When monoclinic HfMnAu4 (C2/m) (shear strain of +4.5% between the [010] and [100] directions) is calculated with HSE06, the density of states within about 0.2 eV of the Fermi level is 0.276 states/eV per atom, the spin polarisation near the Fermi level is 12.84 %, the largest spin moment on one atom is 4.532 μB, the energy relative to the unstrained cell is 8.506 meV/atom and the shear stress is 3.317 GPa.
When cubic Hf2IrRh (Fm-3m) is calculated with rMS-RPBEl, the computed band gap is 0.00 eV.
Experiment gives unstrained PdNiF6 (LiSbF6 type, R-3) a saturation moment per atom of 0.177 μB (4.2 K, magnetization vs 1/H). We ran PBEsol on rhombohedral PdNiF6 (R-3) (shear strain of +0.75% between the [0001] and [11-20] directions) and found that its net magnetic moment is 0.25 μB per atom.
When tetragonal Re3Si4 (I4/mmm) is calculated with r²SCAN (remark: without LO-TO splitting), the highest zone-center phonon frequency is 438 cm⁻¹.
When Sc5RuAl4 (P4/mmm) is calculated with PBEsol, the bulk modulus is 93 GPa.
When tetragonal Cd4SnTe5 (I4/mmm) is calculated with PBEsol, the volume is 27.7 Å³ per atom.
We ran Stillinger-Weber (force field) on wurtzite CdS (P63mc) (+1% uniaxial strain along [11-20]) and found that its energy relative to the unstrained cell is 0.802 meV/atom and its uniaxial stress, positive in tension is 1.030 GPa.
We ran PBEsol+SOC on L12 Pd3Cu and found that its volume is 13.8 Å³ per atom.
In the lab, PbSe (Fm-3m) shows a volume of 28.71 Å³/atom (diffraction). We ran rVV10 on PbSe (P4/nmm) and found that its volume is 29.7 Å³ per atom.
When Cu4Hg2SiGeS8 (Pm) is calculated with AM05, the computed band gap is 0.33 eV.
We ran PBEsol on rhombohedral Na2SrPbCl6 (R3) (remark: doubtful) and found that its hole mass (harmonic mean over directions) is 7.982 m_e.
When W2Ti (Cmmm) is calculated with HSE06, the density of states within about 0.2 eV of the Fermi level is 0.870 states/eV per atom.